Experimentally, TaIr3 (Pm-3m) at ambient pressure has a = 3.889 Å (diffraction) and a density of 20.6 g/cm³ (approximate). Within DFT-r2SCAN, L12 TaIr3 (at 8 GPa) is found to have an a-axis lattice constant of 3.870 Å, a theoretical density of 21.70 g/cc, an average nearest-neighbor distance of 2.737 Å, a shortest center-to-vertex distance in the Ir coordination polyhedron of 2.737 Å, a maximum distance from Ir to its first-shell neighbors of 2.737 Å and a relative change in volume ΔV/V_0 of -2.147 %.